RhTi5Sb2 (space group I4/mcm, no. 140) / DFT (r2SCAN) / volume 17.9 A^3/atom [expt.: volume 18.26 Å³/atom (diffraction)]
ScZr2P2 (space group P4/mbm) / DFT (r2SCAN) / absorption cross section per particle volume (C_abs/V) for a small sphere immersed in water, 400 to 700 nm 13 μm²/μm³ / absorption cross section per particle volume (C_abs/V) for a small sphere immersed in water, 700 to 1350 nm 4.9 μm²/μm³
Ga4AuY (space group Cmcm, no. 63) / DFT (r2SCAN) / interband ε2 at 3 eV 18 / interband ε2 at 5 eV 5.9
AgBa2LiO4 (space group P4/mmm, no. 123) / DFT (r2SCAN) / ΔHf -1.91 eV atom⁻¹
AuHf2N (space group Cmcm, no. 63) / DFT (r2SCAN) / ΔHf -1.28 eV atom⁻¹
CaAgCrF6 (space group P-31c) / r2SCAN+U / density-of-states mass of conduction electrons 3.1 m0 / effective density of states for electrons at room temperature 1.4e+20 per cm³ / CB1–CB2 separation within the CBM spin channel 0.14 eV / energy of the opposite-spin conduction band minimum above the CBM 0.28 eV / hole mass 7.0 m0 / valence-band density-of-states effective mass 10 m0
Ga4CuPd3Sr2 (space group P-4m2, no. 115) / DFT (r2SCAN) / N(EF) 0.47 per eV per atom
Fe2AuAl (space group P4mm) / DFT (r2SCAN) / interband ε2 at 3 eV 13 / interband ε2 at 5 eV 8.0
EuBN2 (space group R-3c, no. 167) / DFT (r2SCAN) / N(EF) 0.27 per eV per atom
Na2K3CsSb2 (space group P3m1, no. 156) / r2SCAN+rVV10 / shortest Na–Sb bond length 3.25 Å / shortest K–Sb bond length 3.63 Å / shortest K–K bond length 3.64 Å / shortest K–Na bond length 3.64 Å / shortest Cs–K bond length 3.78 Å
Rh2YLaB2N2 (space group P4mm, no. 99) / DFT (r2SCAN) / resistivity × MFP, worst axis 24.1 ×10⁻¹⁶ Ω m²
Ga2AgCa2 (space group P4/mbm, no. 127) / DFT (r2SCAN) / free-carrier plasma energy without interband screening 3.65 eV / lowest of the three principal unscreened plasma energies 3.59 eV / ħω of the lowest plasmon 11.60 eV / −ε1/ε2 at 633 nm 1.1 / solar absorptance at zero transmittance 34 % / visible light transmittance of a 10 nm film 40 %